[AM05] rhombohedral C1 Cr1 N1 Ru1 [R3m, rhombohedral]: net magnetic moment μ = 0.34 μB/atom
[PBE+U] tetragonal F7 Rb3 Ti1 [P4/mbm, tetragonal] (remark: doubtful): direction-averaged hole mass m_h (harmonic mean) = 5.128 m_0
[PBE] trigonal C1 Ge1 Si2 [P3m1, trigonal], -0.75% axial strain in the [0001] direction: mean atomic volume = 15.4 Å3/atom
[PBE+U] Fe2MnO5 [Cmcm]: heat of formation = -1.70 eV/atom
[PBE] NbO [Pm-3m]: mean atomic volume = 12.9 Å3/atom; vs experiment: volume = 12.44 Å³/atom (diffraction)
[LDA] orthorhombic ZnSiN2 [Pna21, orthorhombic], at 20 GPa: computed energy band gap = 4.25 eV
[MACE-MPA-0 (machine-learned potential)] monoclinic Ag5 In3 O4 [C2/m, monoclinic]: Hill shear modulus = 6.58 GPa, VRH-averaged elastic modulus E = 18.48 GPa, ν_H = 0.405, longitudinal sound velocity v_l (polycrystalline) = 2.498 km/s, aggregate shear-wave velocity V_S = 0.998 km/s, Θ_D (elastic) = 124.3 K
[PBE] tetragonal Al1 In2 N4 Y1 [I-4m2, tetragonal], same cell size and shape as YSc2AlN4: mean nearest-neighbour distance = 2.140 Å, mean distance between the indium site and the 6 closest atoms = 2.317 Å